According to r²SCAN, cubic In₄P₃Bi (P4̄3m) has a formation energy of -0.22 eV/atom.

According to r²SCAN, ScPtCoIn (F-43m) (remark: without LO-TO splitting) has a maximum zone-center phonon frequency (no LO-TO splitting) of 242 cm-1.

At the LDA+SOC level, 3R-MoS₂ shows a volume per atom of 16.9 Å3/atom. In the lab, it shows a volume of 17.73 Å³/atom (diffraction).

At the r²SCAN level, tetragonal Mo₃In (P4/mmm) shows a volume per atom of 17.1 Å3/atom.

At the r²SCAN level, tetragonal BaSr₂Mg (P4/mmm) (fixed BaSr₂Zn cell) shows a calculated band gap E_g of 0.00 eV.

At the TM level, monoclinic Y₂S₃ (C2/m) shows a volume per atom of 25.3 Å3/atom. As measured, Y2S3 (P21/m) has a volume of 23.57 Å³/atom (293 K, diffraction).

At the PET-OMat-S (machine-learned potential) level, rhombohedral Fe₃Mo₃Ge₂ (R32) shows a formation energy of 0.03 eV/atom.

According to HSE12s, orthorhombic Ta₆NiPt₃ (Amm2) (biaxial ε_∥ = +1.5%, (100) plane) has a volume per atom of 16.8 Å3/atom.